First-principles data

With DFT-PBEsol, we obtain for orthorhombic TiZrCa2O6 [Pmm2, no. 25] (remark: doubtful) a hole mass (harmonic mean over directions) of 1.633 m_e.
With DFT-PBEsol, we obtain for trigonal Zn2CdMgO4 [P3m1, no. 156] ((11-20) in-plane biaxial strain of +2%) a lattice constant a of 3.346 Å, a lattice constant c of 11.05 Å, a density of 5.250 g/cm³, a mean distance to the nearest neighbour of 2.004 Å, a shortest distance from Mg to its first shell of neighbours of 1.975 Å and a longest distance from Mg to its first shell of neighbours of 2.012 Å.
Calculations on orthorhombic Ta2LiKS6 [Cmmm, no. 65] with MACE-MPA-0 (machine-learned potential) yield a volume of 21.8 Å³ per atom.
Calculations on orthorhombic Sn2CuAuAg4 [Amm2, no. 38] with PET-OMat-S (machine-learned potential) yield a formation energy of 0.00 eV per atom.
Calculations on trigonal Mo2S2SeTe [P3m1, no. 156] (+1% [0001] uniaxial strain) with GW (G₀W₀@PBE) (remark: doubtful) yield a computed band gap of 0.80 eV.
With BLYP, we obtain for wolframite WNiO4 (+2.4% [100] uniaxial strain) a largest spin moment on one atom of 1.559 μB. When unstrained WNiO4 (P2/c) is measured, the ordered moment is 2.25 μB (single crystal, for Ni, single-crystal neutron diffraction).
Calculations on 8H-SiC [P63mc] (+1% biaxial strain in the (0001) plane) with DFT-PBEsol yield a static dielectric constant of 10.7. Measurements on unstrained SiC (6H, P63mc) find a static permittivity of 9.7 (298 K).
Calculations on rhombohedral CuCo3WTa [R3m, no. 160] ((0001) in-plane biaxial strain of +0.5%) with EAM (force field) yield an energy relative to the unstrained cell of 0.647 meV/atom and a mean in-plane stress, positive in tension of 1.629 GPa.
Calculations on GeTiO4 [F-43m] (-1.5% biaxial strain in the (001) plane) with DFT-PBE yield a volume of 23.0 Å³ per atom.
Calculations on trigonal Al3NPAs [P3m1, no. 156] (uniaxially strained by +2.4% along [0001], zero transverse strain) with DFT-PBEsol (remark: doubtful: the k-mesh, or the interpolation on it, may be too coarse) yield a mean distance to the nearest neighbour of 2.162 Å, a shortest distance from P to its first shell of neighbours of 2.307 Å and a longest distance from P to its first shell of neighbours of 2.392 Å.
Calculations on an ultrathin sheet of MoTe2 (uniaxial strain of +2.4% parallel to the shortest primitive vector) with PBE0@PBE yield an electron affinity of 3.06 eV.
With DFT-PBE, we obtain for orthorhombic Nb2AsP [Imm2, no. 44] ((001) in-plane biaxial strain of -0.5%) a lattice constant a of 3.367 Å, a lattice constant b of 3.411 Å, a lattice constant c of 11.65 Å, a density of 7.241 g/cm³, a mean distance to the nearest neighbour of 2.560 Å and a shortest distance from As to its first shell of neighbours of 2.606 Å.
With HSE03, we obtain for hexagonal LaCl3 a computed band gap of 5.55 eV. Measurements on LaCl3 (P63/m) find an optical gap of 6.53 eV (10 K, luminescence excitation spectrum).
With DFT (LDA), we obtain for orthorhombic SnTiSrBaO6 [Pmmm, no. 47] ((100) in-plane biaxial strain of +1.2%) a longest distance from Sr to its first shell of neighbours of 2.856 Å and a strain normal to the (100) plane of -0.722 %.
With DFT-PBE, we obtain for rhombohedral PtZr3S8 [R-3m, no. 166] a lattice constant a of 7.409 Å, a lattice constant c of 17.23 Å, a density of 4.411 g/cm³, a mean distance to the nearest neighbour of 2.498 Å, a shortest distance from Zr to its first shell of neighbours of 2.566 Å and a longest distance from Zr to its first shell of neighbours of 2.582 Å.
With HSE06@PBE, we obtain for trigonal Au3CsO2 [P-3m1, no. 164] a computed smallest direct gap of 2.700 eV.
With GLLB-SC, we obtain for monoclinic WCd2ZnN4 [Pc, no. 7] ((001) in-plane biaxial strain of -0.75%) an electron effective mass of 0.70 electron masses.
With DFT-PBEsol, we obtain for tetragonal Zr3HfO8 [P-42m, no. 111] ((110) plane strained biaxially by -3%, remaining dimensions unchanged) a computed smallest direct gap of 4.046 eV.
With DFT-PBE, we obtain for hexagonal SnAu4Ag [P-6m2, no. 187] a formation energy of -0.04 eV per atom.
Calculations on rhombohedral TaTiC2 [R-3m, no. 166] (+2% [0001] uniaxial strain) with DFT-PBEsol yield a mean transverse strain of -0.447 %.
With DFT (LDA), we obtain for monoclinic AlIn5N4As2 [Cm, no. 8] a computed band gap of 0.00 eV.
With AM05, we obtain for orthorhombic Na2GeO3 [Cmc21, no. 36] (external pressure of 5 GPa) a computed smallest direct gap of 3.648 eV.
With DFT-PBE, we obtain for monoclinic TaLuO4 [P2/c, no. 13] (-0.75% [100] uniaxial strain) a mean transverse strain of 0.359 %.
With PET-OMat-S (machine-learned potential), we obtain for tetragonal NiCo5Fe2 [P4/mmm, no. 123] a volume of 11.1 Å³ per atom.
Calculations on bcc Ta with DFT-PBE yield a volume of 18.3 Å³ per atom. As measured, it has a volume of 18.01 Å³/atom (diffraction).
Calculations on hexagonal MoSSe [P63mc, no. 186] with GFN1-xTB (tight binding) (remark: doubtful: it relaxed to a cell whose proportions differ from the given one's by over 8%) yield an electron effective mass of 0.87 electron masses.
With PBE+D3(BJ), we obtain for orthorhombic SnCa [Cmcm, no. 63] a density of states within about 0.2 eV of the Fermi level of 0.471 states/eV per atom.
Calculations on monoclinic FeNaO2 [C2/m, no. 12] ((100) in-plane biaxial strain of -0.5%) with DFT-PBE yield a magnetic moment of 0.00 μB per atom. Measurements on unstrained FeNaO2 (R-3m) find a saturation moment per atom of 1.25 μB (in a saturating field, pulsed-field magnetization to 25 T).
Calculations on tetragonal Ni4LuP2 [P42/mnm, no. 136] with DFT-PBE yield a formation energy of -0.84 eV per atom.
With hybrid DFT (HSE06), we obtain for orthorhombic TiSrO3 [Amm2, no. 38] (lattice parameters set to BaTiO3 values) a computed band gap of 3.94 eV. In experiments on unstrained TiSrO3 (Pm-3m), the band gap is 3.2 eV (bulk).
With DFT-PBEsol, we obtain for orthorhombic Cd2GeZnSe4 [Amm2, no. 38] (external pressure of 6 GPa) a density of states within about 0.2 eV of the Fermi level of 0.149 states/eV per atom.
With DFT-PBE, we obtain for Mn2HgCd [Fm-3m] (+2.4% uniaxial strain along [111], other dimensions held) a density of states within about 0.2 eV of the Fermi level of 0.586 states/eV per atom, a mean Fermi velocity of 4.166 10⁵ m/s, a largest spin moment on one atom of 3.806 μB and a uniaxial stress, positive in tension of 3.379 GPa.